Computed values

Sc2NS [R-3m] | PBEsol | calculated band gap 0.00 eV
AlAs | PBEsol | cell volume per atom 22.9 Å^3/atom [measured: volume = 22.67 Å³/atom (diffraction)]
LaTi5Al4 [P4/mmm] | PBEsol (remark: without LO-TO splitting) | maximum zone-center phonon frequency (no LO-TO splitting) 318 cm-1
Au | r2SCAN | electron-phonon coupling strength λ 0.211 | electron mean free path (EMFP) at 300 K 30.66 nm [measured: electron–phonon coupling constant = 0.13 (femtosecond pump-probe reflectivity)]